DFT results

In experiments on KV4O10 (Cmcm), a = 3.678, b = 11.612, c = 18.633 Å (diffraction, on the paper's own axes). Calculations on KV4O10 (Cmcm) with BLYP (remark: it relaxed far from the starting structure) yield a unit cell dimension a of 3.658 Å, a b of 11.524 Å and a unit-cell edge length c of 29.990 Å.
Experiment gives InSb (F-43m) a longitudinal speed of sound of 3.66 km/s (298 K), a transverse speed of sound of 1.91 km/s (293 K) and a Debye temperature of 202 K. Calculations on InSb-I with r2SCAN+rVV10 yield a v_L of 3.65 km/s, a transverse speed of sound of 1.99 km/s and a Debye temperature of 201 K.
With RPBE, we obtain for RuO₂ (Pa3̄, No. 205) a spin contribution to the Ru magnetic moment of 0.00 μ_B.
Calculations on SnP₂S₆ (R3, No. 146) (using the r2SCAN-rVV10 relaxed structure) with B3LYP (remark: it relaxed far from the starting structure) yield a calculated smallest valence-to-conduction band separation at the same k-point of 2.68 eV.